First-principles data

We ran r²SCAN+rVV10 on the (110) surface of cassiterite (tin dioxide) and found that its ionization energy is 7.69 eV. When SnO2 (rutile, P42/mnm) is measured, the ionisation energy is 8.5 eV.